Simulation summary

rev-vdW-DF2 predicts that a 2D sheet of tetragonal iron telluride (space group P4/nmm, no. 129) (2-layer stack) has a magnetic moment of 1.00 μB/atom.
LDA predicts that a sheet of VPBr (space group P63mc) (1 layer) has a magnetic moment of 0.02 μB/atom.
PBE gives a slab cut parallel to the (110) plane of MgO (magnesium oxide) (~8 Å thick, outermost Mg replaced by Ni) a magnetic moment of 0.12 μB/atom.
LDA gives VTiO4 (space group Cmmm, no. 65) a magnetic moment of 0.17 μB/atom.
LDA predicts that O'3-NaNiO2 (space group C2/m) has a magnetic moment of 0.25 μB/atom.
r2SCAN+rVV10 predicts that a (001) film of FeSi (about 9 Å thick, with Ru for the outermost Fe) has a magnetic moment of 0.46 μB/atom.
AM05 gives vanadium dioxide(R) a magnetic moment of 0.33 μB/atom.
LDA predicts that Fe2MoNi2 (space group C2/m) has a magnetic moment of 1.02 μB/atom.
PBEsol gives Co4SiV (space group Pmc2_1, no. 26) a magnetic moment of 0.18 μB/atom.
Experiment gives Fe0.333Co0.333Ni0.333 (alloy, Fm-3m) a saturation moment per atom of 1.702 μB (5 K, SQUID magnetometry). PBEsol gives NiCoFe (space group Imm2, no. 44) a magnetic moment of 1.58 μB/atom.
PBE predicts that PdCo2Ti3Ge3 (space group Amm2, no. 38) has a magnetic moment of 0.12 μB/atom.
PBEsol predicts that a (100) slab of CuCo3 (space group I4/mmm, no. 139) (3.5 Å thin film) has a magnetic moment of 1.29 μB/atom.
PBEsol predicts that a (010) slab of CuNiCo (space group Imm2, no. 44) (7.2 Å thin film) has a magnetic moment of 0.79 μB/atom.
revPBE gives Pd2CuRh3 (space group P-62m, no. 189) a magnetic moment of 0.29 μB/atom.
r2SCAN gives SnHfIn2Cu2O8 (space group Imm2, no. 44) a magnetic moment of 0.02 μB/atom.
r2SCAN+rVV10 gives NiCo2Mn (space group Pmm2, no. 25) a magnetic moment of 1.92 μB/atom.